According to PET-OMAD-S+D3(BJ) (machine-learned potential), In3Al2As2Bi3 in Imm2 has a V/N of 30.3 Å3/atom.
At the r²SCAN level, Ga2AlB2P5 in R3m shows a unit cell dimension a of 3.606 Å, a unit cell dimension c of 44.80 Å, a mass per unit volume of 3.386 g/cc and a mean nearest-neighbour distance of 2.139 Å.
At the DD-r²SCANH level, NaMoTl2F6 in Fm-3m (+2% biaxial strain in the (111) plane, other dimensions held) shows a net spin moment of 0.30 μB per atom.
According to HSE06, CaSn2 in P-3m1 (+4.5% uniaxial strain along [11-20]) has a calculated E_g of 0.00 eV.
At the PBEsol level, InGaBSb3 in Imm2 shows a V/N of 26.5 Å3/atom.
At the HSE06 level, NaRb2TeF in P4/mmm shows a calculated E_g of 2.14 eV.
According to PBEsol, BaRh2Cd in R-3m has a bulk elastic modulus of 73 GPa.
At the r²SCAN level, InAlP2 in P-4m2 (+0.5% biaxial strain in the (110) plane) shows a V/N of 23.0 Å3/atom.
At the r²SCAN level, CsNaCrCl6 in P312 shows a largest local magnetic moment (spin contribution) of 2.268 Bohr magnetons.
According to EV93, zinc metavanadate in Amm2 (-1% biaxial strain in the (001) plane) has a relative permittivity ε_r (electronic contribution, averaged over directions) of 3.958 and a direction-averaged n(0) of 1.989.
At the r²SCAN level, Na2PbGeCl6 in R3 shows an electron effective mass m* of 0.94 m_0.
At the PBEsol level, ZrCuSn in P-6m2 shows a mean ρ_0 × λ over crystal directions of 38.88 10⁻¹⁶ Ω m², a bulk resistivity × MFP, basal plane of 43.69 10⁻¹⁶ Ω m², a ρλ along the c-axis of 31.87 10⁻¹⁶ Ω m², a ν (Hill average) of 0.267, a speed of sound (longitudinal, polycrystalline) of 5.044 km s⁻¹ and a v_t (polycrystal) of 2.842 km s⁻¹.
According to rVV10, W2NbVTe8 in Imm2 has an E_f of -0.13 eV/atom.
According to HSE06, HfPt5 in Cmmm has a frequency of the lowest Γ-point optical mode (negative values denote imaginary frequencies) of 95.60 cm^-1.
At the HSE06 level, RbAgSb2S4 in C2 (remark: without LO-TO splitting) shows a maximum zone-center phonon frequency (no LO-TO splitting) of 358 cm^-1.
According to r²SCAN+rVV10, fluorite-type cobalt disilicide (+3% biaxial strain in the (110) plane) has a V/N of 12.8 Å3/atom. When unstrained CoSi2 (Fm-3m) is measured, the volume is 12.87 Å³/atom (diffraction).
At the HSE06 level, GePbSi2C3Sn in Cm shows an enthalpy of mixing ΔH_mix from the Cm end members GeSi3C3Sn and GePb3C3Sn of 65.20 meV atom⁻¹.
According to r²SCAN, alpha-boron in R-3m (+1.2% biaxial strain in the (0001) plane) has a strain energy E_s of 3.584 meV atom⁻¹ and a mean in-plane stress σ_∥ (positive = tensile) of 6.422 GPa.
At the PBEsol level, V3Fe in Pm-3n (-2.25% biaxial strain in the (001) plane, other dimensions held) shows a DOS near E_F (about ±0.2 eV) of 0.758 states/eV per atom, a strain energy E_s of 23.17 meV atom⁻¹ and a mean in-plane stress σ_∥ (positive = tensile) of -14.48 GPa.
According to r²SCAN, PbGe2 in Cm has a V/N of 28.6 Å3/atom.
At the optPBE-vdW level, Si2STeSe2 in Cm (remark: without LO-TO splitting) shows a maximum zone-center phonon frequency (no LO-TO splitting) of 515 cm^-1.
According to r²SCAN+rVV10, Rh2Ni2Mg3In in Fmmm (-3% biaxial strain in the (100) plane) has a DOS near E_F (about ±0.2 eV) of 0.279 states/eV per atom, a strain energy E_s of 15.66 meV atom⁻¹ and a mean in-plane stress σ_∥ (positive = tensile) of -5.602 GPa.
According to r²SCAN, Sr5Te3SSe in Cm has a m_h* (harmonic average over directions) of 0.438 m_0, a Voigt–Reuss–Hill shear modulus of 25.50 GPa, a VRH-averaged elastic modulus E of 62.80 GPa, a highest Γ-point phonon frequency of the simulation cell of 188.0 cm^-1, an enthalpy of mixing ΔH_mix from the C2/m end members Sr5S4Se and Sr5Te4Se of 23.45 meV atom⁻¹ and a ν (Hill average) of 0.231.
According to vdW-DF-cx, Pb2BiI in R-3m (remark: doubtful: it includes the strain energy of another functional's geometry) has an E_f of -0.36 eV/atom.